GGA-PBEsol gives NbNi (P4/mmm) a density of states within about 0.2 eV of the Fermi level of 0.896 states/eV per atom and a mean Fermi velocity of 4.523 10⁵ m/s. MS0 predicts that CaPdAlSi2 (I-4m2) ((100) in-plane biaxial strain of +1.2%) has a density of states within about 0.2 eV of the Fermi level of 0.214 states/eV per atom, an energy relative to the unstrained cell of 3.407 meV/atom and a mean in-plane stress, positive in tension of 2.512 GPa. OFR2 gives CaAu2Ge2 (I4/mmm) a density of states within about 0.2 eV of the Fermi level of 0.296 states/eV per atom. optB86b-vdW predicts that Zr2GaS4 (P2/m) has a density of states within about 0.2 eV of the Fermi level of 0.336 states/eV per atom. GGA-PBEsol predicts that ErGeS (P4/nmm) has a density of states within about 0.2 eV of the Fermi level of 1.738 states/eV per atom, a spin polarisation near the Fermi level of -74.03 % and a largest spin moment on one atom of 2.600 μB. WC gives Sr3InO (Pm-3m) (on the lattice of Ba3InO) a density of states within about 0.2 eV of the Fermi level of 0.867 states/eV per atom. r²SCAN gives MgMoNi2C (P4/mmm) a density of states within about 0.2 eV of the Fermi level of 0.628 states/eV per atom, a spin polarisation near the Fermi level of -66.80 %, a shear modulus (Hill average) of 89.48 GPa, a Young's modulus (Hill average) of 231.7 GPa, an elastic constant C11 of 307.5 GPa and an elastic constant C12 of 133.1 GPa. r²SCAN predicts that Ta2WGeSi5 (C2) has a density of states within about 0.2 eV of the Fermi level of 0.223 states/eV per atom. WC predicts that ScRh3B2 (P6/mmm) has a density of states within about 0.2 eV of the Fermi level of 0.461 states/eV per atom. GGA-PBEsol gives Ti2MoNi (P4/mmm) a density of states within about 0.2 eV of the Fermi level of 0.932 states/eV per atom, a shear modulus (Hill average) of 51.52 GPa, a Young's modulus (Hill average) of 140.8 GPa, an elastic constant C11 of 256.8 GPa, an elastic constant C12 of 165.7 GPa and an elastic constant C13 of 111.7 GPa. r2SCAN+SOC gives Heusler NbCo2Al (Fm-3m) ((001) in-plane biaxial strain of -0.8%) a density of states within about 0.2 eV of the Fermi level of 0.211 states/eV per atom, a largest spin moment on one atom of 1.174 μB and a largest orbital moment on one atom, in size of 0.031 μB. In the lab, unstrained NbCo2Al (Fm-3m) shows an ordered moment of 0.67 μB (for Co). WC gives AgIn2Sn (P4mm) a density of states within about 0.2 eV of the Fermi level of 0.407 states/eV per atom. HSE predicts that Ca2Co3Au (R-3m) (-2% biaxial strain in the (10-10) plane) has a density of states within about 0.2 eV of the Fermi level of 0.194 states/eV per atom, a spin polarisation near the Fermi level of 16.79 %, a largest spin moment on one atom of 1.883 μB, an energy relative to the unstrained cell of 6.166 meV/atom and a mean in-plane stress, positive in tension of -2.845 GPa. GGA-PBEsol gives Ag2CuSiTe4 (I-42m) a density of states within about 0.2 eV of the Fermi level of 0.471 states/eV per atom. OFR2 gives TaNb3V2C3 (P3m1) a density of states within about 0.2 eV of the Fermi level of 0.430 states/eV per atom. GGA-PBEsol predicts that HfNb2Mo3 (Amm2) (same cell size and shape as TiNb2Mo3) has a density of states within about 0.2 eV of the Fermi level of 0.848 states/eV per atom, a Drude plasma energy (mean over directions) of 6.913 eV and a resistivity times mean free path, ρλ (mean over directions) of 6.798 10⁻¹⁶ Ω m². GGA-PBEsol predicts that V6N2O (P-31m) has a density of states within about 0.2 eV of the Fermi level of 0.671 states/eV per atom, a shear modulus (Hill average) of 126.2 GPa, a Young's modulus (Hill average) of 323.9 GPa, an elastic constant C11 of 435.6 GPa, an elastic constant C12 of 107.1 GPa and an elastic constant C13 of 180.3 GPa. r²SCAN predicts that Ag2CuAsTe4 (I-4) ((110) in-plane biaxial strain of +2%) has a density of states within about 0.2 eV of the Fermi level of 0.259 states/eV per atom, an energy relative to the unstrained cell of 5.290 meV/atom and a mean in-plane stress, positive in tension of 1.382 GPa. MS-B86bl gives Pd2ZnAl (P4/mmm) (same cell size and shape as Pd2AuAl) a density of states within about 0.2 eV of the Fermi level of 0.399 states/eV per atom and a mean Fermi velocity of 7.047 10⁵ m/s. N12-SX gives B27 TiSi a density of states within about 0.2 eV of the Fermi level of 0.153 states/eV per atom. r²SCAN gives NbV2C (Cmcm) a density of states within about 0.2 eV of the Fermi level of 0.452 states/eV per atom. HSE predicts that VCrPt4 (Pmmm) ([010] axis strained uniaxially by +3%) has a density of states within about 0.2 eV of the Fermi level of 0.500 states/eV per atom and a spin polarisation near the Fermi level of 20.24 %. LDA gives TiCu2Al (P4/mmm) a density of states within about 0.2 eV of the Fermi level of 0.815 states/eV per atom and a mean Fermi velocity of 3.257 10⁵ m/s. rev-vdW-DF2 predicts that BaIrRhO6 (P312) ([0001] axis strained uniaxially by -0.5%) has a density of states within about 0.2 eV of the Fermi level of 0.651 states/eV per atom. r²SCAN gives Sc3Ge (Pm-3m) a density of states within about 0.2 eV of the Fermi level of 1.853 states/eV per atom, a mean Fermi velocity of 2.072 10⁵ m/s, a Drude plasma energy (mean over directions) of 3.855 eV and a resistivity times mean free path, ρλ (mean over directions) of 9.100 10⁻¹⁶ Ω m². GGA-PBEsol gives MoAl (P63/mmc) (same cell size and shape as TaAl) a density of states within about 0.2 eV of the Fermi level of 0.744 states/eV per atom and a mean Fermi velocity of 5.190 10⁵ m/s. WC predicts that Zn2Pb2Bi3As (C2) has a density of states within about 0.2 eV of the Fermi level of 0.184 states/eV per atom. LDA gives hexagonal diamond Sn a density of states within about 0.2 eV of the Fermi level of 0.065 states/eV per atom. HSE12s gives HgSb2 (I4122) a density of states within about 0.2 eV of the Fermi level of 0.149 states/eV per atom. rev-vdW-DF2 predicts that TaPd5 (Cmmm) has a density of states within about 0.2 eV of the Fermi level of 0.529 states/eV per atom. r²SCAN predicts that Sb4GaPAs4 (R3m) (same cell size and shape as In4GaPAs4) has a density of states within about 0.2 eV of the Fermi level of 0.451 states/eV per atom. MS-B86bl predicts that VNiIrPt (Pmmm) has a density of states within about 0.2 eV of the Fermi level of 0.861 states/eV per atom, a mean Fermi velocity of 3.165 10⁵ m/s, a spin polarisation near the Fermi level of 18.40 % and a largest spin moment on one atom of 0.777 μB.